crystal & symmetry & case & method & result & observed \\
\hline
Al3BO6 & Pnma & - & HSE & calculated direct band gap 7.75 eV & - \\
MgSi10C10 & R3m, no. 160 & - & GGA-PBEsol & calculated direct band gap 2.62 eV & - \\
Na2MgGeTe4 & I-4 & - & r²SCAN with the gap of HSE06, with independent particles & film extinction coefficient at 248 nm 1.73; n_film(248 nm) 2.77 & - \\
CaPb4Te5 & I4/m, no. 87 & temperature: 600, bands: hse06, carriers: holes, doping: 19 & r²SCAN's bands fitted to HSE06's (with spin-orbit coupling) & HSE06+SOC band gap of the bands used 0.82 eV & - \\
Nb5Ge3 & I4/mcm & - & r²SCAN & formation enthalpy -0.5 eV atom⁻¹ & - \\
ordered Sn0.75Ge0.25Te & R3m, no. 160 & temperature: 600, bands: hse06, carriers: electrons, doping: 19 & phonons at Γ and the response to a field (r²SCAN) & AMSET input static dielectric constant ε_0 158.6; effective polar phonon energy 15 meV & - \\
NaNO & P21/c, no. 14 & - & r²SCAN+rVV10 & bulk modulus K 50 GPa & - \\
GaCrVO4Cl & P-1, no. 2 & - & r²SCAN+U & net magnetization 0.0 Bohr magnetons per atom & - \\
LiSc4B4O2N & P-3m1, no. 164 & - & GGA-PBEsol & ρ_calc 3.77 g cm⁻³; E_hull (compound itself excluded from the hull) 29 meV per atom; Fermi-level density of states 0.18 per eV per atom & - \\
ScSbO3 & R3m, no. 160 & - & r²SCAN+rVV10 & net magnetization 0.0 Bohr magnetons per atom & - \\
PdPtF6 & R-3 & - & r²SCAN & volume per atom 13 A^3/atom & volume = 13.11 Å³/atom (diffraction) \\
Ba2Te7O16 & C2 & - & PBE0 & calculated bandgap 4.7 eV & - \\
VW2Se2S2 & P-1, no. 2 & - & derived from Berry phases for the Born charges (r²SCAN+rVV10) & mean Born effective charge Z* of tungsten 0.67 e & - \\
YBiTe3 & R-3m, no. 166 & temperature: 600, bands: hse06, carriers: holes, doping: 19 & AMSET without the carriers' screening of phonons (r²SCAN's bands fitted to HSE06's, with spin-orbit coupling) & AMSET thermopower at 600 K for 10¹⁹ cm⁻³ hole doping 100 μV/K; p-type PF_max (AMSET, 600 K) 5.5 μW/(cm K²); p-type PF_max (AMSET, best axis, 600 K) 8.2 μW/(cm K²); p-type power factor anisotropy at 600 K (AMSET, best-axis peak over worst-axis value at the same doping) 19.6; peak p-type ZT at 600 K with an assumed lattice thermal conductivity 0.28 & - \\
InAl11O17 & P63/mmc, no. 194 & - & HSE & calculated direct band gap 4.80 eV; calculated band gap including spin-orbit coupling 4.72 eV; ρ_calc 3.67 g cm⁻³; E_hull (compound itself excluded from the hull) 29 meV per atom & - \\
Os8Ga4Sn3Ge6 & C2/c & temperature: 300 & r²SCAN & κ_L,c(300 K) from DFT (r2SCAN) + phonon BTE 0.85 W/mK & - \\
Mo3Sb4AsTe2 & I4/mmm, no. 139 & - & r²SCAN+rVV10 & bulk modulus K 124 GPa & - \\
Zr4TiN5 & I4/m & - & r²SCAN & volume per atom 12 A^3/atom & - \\
Al2Ti2GeO9 & R-3c, no. 167 & - & r²SCAN & volume per atom 9 A^3/atom & - \\
ScHfIrPtSb2 & Pmm2, no. 25 & - & r²SCAN+rVV10 & net magnetization 0.0 Bohr magnetons per atom & - \\
Au & I-43d & - & r²SCAN & bulk modulus K 136 GPa & Au (Fm-3m): bulk modulus = 172.5 GPa (single crystal, 300 K, ultrasonic pulse-echo) \\
KBa3Hf2Nb2O12 & P4/mmm, no. 123 & - & r²SCAN+rVV10 & ρ_calc 7.11 g cm⁻³; E_hull (compound itself excluded from the hull) 12 meV per atom; cohesive energy (E_coh) 6.81 eV atom⁻¹; Fermi-level density of states 0.10 per eV per atom & - \\
RbAu3Ga4S8 & Pbam, no. 55 & - & r²SCANh & ε_inf 4.90; lowest zone-center optical phonon frequency -28 cm⁻¹; highest optical phonon frequency for q → 0 including the nonanalytic term 414 cm⁻¹ & - \\
ScPt2In & Fm-3m & - & r²SCAN & volume per atom 18 A^3/atom & - \\
La2(SO4)(SeO3)2 & C2/c & - & r²SCAN & formation enthalpy -2.2 eV atom⁻¹ & - \\
Ba2La2Nd2Mg3HfTa2O18 & P21/c, no. 14 & temperature: 600 & r²SCAN & isotope-pure κ_ph at T = 600 K, averaged over directions (BTE, r2SCAN) 1.45 W/mK; 4ph scattering rate Γ_4ph normalised by the total rate for heat-carrying modes at 600 K (BTE with r2SCAN force constants) 13.6 %; MFP below which phonons contribute 50% of κ_lat at 600 K (r²SCAN, BTE) 18.6 nm & - \\
Hf2O3 (hafnium sesquioxide) & P-4m2, no. 115 & (100) surface & r²SCAN & surface energy σ 1.6 J/m^2 & - \\
ZnAl3As3Se & Pmn21 & - & HSEsol & volume per atom 22 A^3/atom & - \\
ordered ZnSb0.5As0.5 & Pca21, no. 29 & - & r²SCAN+rVV10 & volume per atom 22 A^3/atom & - \\
ScHf4Ag2B8 & P3m1, no. 156 & - & r²SCAN & ρ_calc 9.93 g cm⁻³; E_hull (compound itself excluded from the hull) 77 meV per atom; cohesive energy (E_coh) 6.49 eV atom⁻¹; Fermi-level density of states 0.22 per eV per atom & - \\
YOsBeB & Pna21, no. 33 & - & r²SCAN & volume per atom 13 A^3/atom & - \\
ZnAl2SnAs4 & Pmn21, no. 31 & - & r²SCAN & formation enthalpy -0.4 eV atom⁻¹ & - \\